Calculated properties

Rb3LaAs2O6 (P-3m1)
functional: r²SCAN
m_h (∥ ab): 1.9 m_e
m_h* (∥ c): 1.9 m_e

K₂CuTaS₄ (Fddd)
functional: r2SCAN+rVV10
enthalpy of formation: -1.24 eV/atom

Pd₁₂Au₃Sn (P4/mmm)
functional: r²SCAN
Pd 4d PDOS at E_F (states/eV/Pd atom): 1.06
Au 5d PDOS at E_F (states/eV/Au atom): 0.17
Sn 5s PDOS at E_F (states/eV/Sn atom): 0.12
Sn 5p PDOS at E_F (states/eV/Sn atom): 0.25

Cs₂LiLaI₆ (P3̄m1)
functional: r2SCAN+rVV10
NN Li–I separation: 3.01 angstrom
NN La–I separation: 3.13 angstrom
NN Cs–I separation: 4.18 angstrom

chlorofluoromethane (P2₁)
functional: r2SCAN + SOC
r2SCAN E_g w/ SOC: 6.58 eV

Rb2SnCl4F2 (C2/m)
functional: r2SCAN+rVV10
electron effective mass along [010]: 0.52 m_e
m_e* (13° from [100]): 1.1 m_e
electron effective mass at 13° from the normal to the ab plane: 2.0 m_e

YCuGa₃ (I4mm)
functional: r²SCAN
position of the reflectivity dip: 700 nm
reflectivity at the dip wavelength: 53 %

BaLaAu2Sn2 (P-3m1)
functional: r²SCAN
interband contribution to ε_2 at 3 eV: 8.6
interband contribution to ε_2 at 5 eV: 7.4

Cr₂CoNi₉ (P4/mmm)
functional: r²SCAN
product of resistivity and electron mean free path along the least favourable axis: 18.2 ×10⁻¹⁶ Ω m²
transport spin polarisation: 18 %

PuTa6Cl18 (R-3)
functional: r2SCAN+U
net magnetization: 0.070 T

K₂Ni₂Mo₃O₁₂ (P2₁/c)
functional: r2SCAN+U
atomic volume: 15.4 A^3/atom

Sr₂PdGaN (P2₁/m)
functional: r²SCAN
interband contribution to ε_2 at 3 eV: 7.1
interband contribution to ε_2 at 5 eV: 3.3

Au5Sn (P-1)
functional: r²SCAN
Sn-site V_zz: 3.41 ×10²¹ V/m²
(V_xx − V_yy)/V_zz at the Sn site: 0.91

VCoSi (Pnma)
functional: r²SCAN
linear pressure coefficient of E_g: -12.8 meV/GPa
calculated band-gap deformation potential dE_g/d ln V: 2.44 eV
calculated derivative of the smallest direct gap with respect to ln V: 0.27 eV
logarithmic derivative of the magnetic moment with respect to volume: 5.06
incompressibility K: 191 GPa

FePt₆Cu₂ (P4₂/mnm)
functional: r²SCAN
m(Fe): 3.53 μB
m(Cu): 0.05 μB

Mg₅Ge₂Bi₂ (Cmce)
functional: r²SCAN
interband contribution to ε_2 at 0.5 eV: 29
interband contribution to ε_2 at 0.75 eV: 34
interband contribution to ε_2 at 1 eV: 22
interband contribution to ε_2 at 1.25 eV: 23
interband contribution to ε_2 at 1.5 eV: 25
interband contribution to ε_2 at 2 eV: 27

ScRh₃Si₇ (R3̄c)
functional: r²SCAN
enthalpy of formation: -0.66 eV/atom

Ac₂NiSnO₆ (P2₁/c)
functional: r2SCAN+U
effective mass of electrons: 1.40 m_e

C₁₃H₁₅BrNO₅Re (P1̄)
functional: r2SCAN + SOC
VB spin splitting: 0.00 meV
spin-splitting parameter α of the valence band: 0.00 eV Å
SOC-induced conduction-band spin splitting: 0.00 meV
conduction-band spin-splitting constant α: 0.00 eV Å

AcMgSnH (P4/nmm)
functional: r²SCAN
enthalpy of formation: -0.71 eV/atom

palladium(III) oxide (Cmmm)
functional: r²SCAN
CIELAB lightness L*: 72
a*: 1
b* value: 4
chroma in the CIE L*a*b* colour space: 4

Sc₂NiPt₂Zn (Ibam)
functional: r²SCAN
NN Ni–Pt separation: 2.58 angstrom
NN Pt–Zn separation: 2.61 angstrom
NN Sc–Pt separation: 2.74 angstrom

Ba₂Al₂Ge₂P (C2/m)
functional: r²SCAN
Ba-site V_zz: 8.97 ×10²¹ V/m²
(V_xx − V_yy)/V_zz at the Ba site: 0.06
magnitude of e²qQ/h at the Ba site: 51.2 MHz
highest zero-field quadrupole resonance frequency of the Ba nuclei: 25.6 MHz
Al-site V_zz: 0.40 ×10²¹ V/m²
(V_xx − V_yy)/V_zz at the Al site: 0.03

TiSnS₂ (P3m1)
functional: r2SCAN+rVV10
remark: elastically unstable
density: 4.65 g/cc

nickel ditelluride (Pa3̄)
functional: r²SCAN
logarithmic derivative of the magnetic moment with respect to volume: 4.20
incompressibility K: 49.6 GPa
experimental value: NiTe2 (P-3m1): bulk modulus = 53.3 GPa (synchrotron powder XRD at room temperature)

Np2ONS (P3m1)
functional: r²SCAN
magnitude of e²qQ/h at the N site: 0.250 MHz
highest zero-field quadrupole resonance frequency of the N nuclei: 0.188 MHz
S-site V_zz: 1.25 ×10²¹ V/m²
(V_xx − V_yy)/V_zz at the S site: 0.00
magnitude of e²qQ/h at the S site: 2.10 MHz
highest zero-field quadrupole resonance frequency of the S nuclei: 1.05 MHz

copper(I) selenide (C2/m)
functional: r2SCAN+rVV10
NN Cu–Se separation: 2.41 angstrom
Cu–Cu nearest-neighbor distance: 2.47 angstrom

Pd₁₂Cu₃Al (P4/mmm)
functional: r²SCAN
interband contribution to ε_2 at 0.5 eV: 82
interband contribution to ε_2 at 0.75 eV: 47
interband contribution to ε_2 at 1 eV: 35
interband contribution to ε_2 at 1.25 eV: 27
interband contribution to ε_2 at 1.5 eV: 24
interband contribution to ε_2 at 2 eV: 17

HfTiRu (Imma)
functional: r²SCAN
total DOS at the Fermi energy calculated with SOC: 0.85 per eV per atom
spin-orbit-corrected cohesive energy E_coh: 6.11 eV/atom

CuRu₂(P₂O₇)₂ (P1̄)
functional: r²SCAN
number of 2p electrons per oxygen atom in filled states: 4.8
barycentre of the filled part of the O 2p band referenced to the Fermi energy: -5.27 eV

Y₂Ga₃Ge (Pmm2)
functional: r²SCAN
absorption cross section per particle volume (C_abs/V) for a small sphere immersed in water, 400 to 700 nm: 14 μm²/μm³
absorption cross section per particle volume (C_abs/V) for a small sphere immersed in water, 700 to 1350 nm: 3.4 μm²/μm³

Hf2Mn12P7 (P-6)
functional: r²SCAN
Hf 5d PDOS at E_F (states/eV/Hf atom): 0.46
Mn 3d PDOS at E_F (states/eV/Mn atom): 0.71
P 3p PDOS at E_F (states/eV/P atom): 0.13